Simulation summary

compound; symmetry; system; theory; remark; result; lab value
CuSmSi; P63/mmc; -; DFT-PBEsol; -; "lattice constant a 4.095 Å; lattice constant c 8.100 Å; density 6.832 g/cm³; mean distance to the nearest neighbour 2.614 Å; shortest distance between two atoms 2.364 Å"; a = 4.185, c = 7.669 Å (diffraction)
Nb2TiC; P63/mmc; -; hybrid DFT (HSE06); doubtful: it includes the strain energy of another functional's geometry; energy of formation -0.38 eV per atom; -
Al2NiRh; P4/mmm; neutral Al on the Ni site (Al_{Ni}) (next to 8 Al, 1 Ni and 5 Rh), 24-atom cell, from the pure elements; MACE-MPA-0 (machine-learned potential); -; defect formation energy 1.54 eV; -
GaZnSr; Imm2; neutral missing Sr atom (v_{Sr}) (16-fold site), 24-atom cell, from the pure elements; DFT-PBEsol; -; defect formation energy 2.29 eV; -
BiSr2SbO6; R3; -; DFT (LDA); -; mean electron mass 0.97 electron masses; -
SnTiZr2Te8; P2/m; -; DFT (LDA); -; density of states within about 0.4 eV of the Fermi level 0.443 states/eV per atom; -
Ir5MnMg2B2; P4/mbm; Pd dopant on an Ir site (Pd_{Ir}) (4-fold site), 1 in 20; vdW-DF2; "not the ground state; doubtful: it includes the strain energy of another functional's geometry"; substitution energy 0.50 eV; -
Zr2Hf2S7Se; Cm; nanosheet, 2 layers; v2-sregTM; -; electron affinity 5.26 eV; -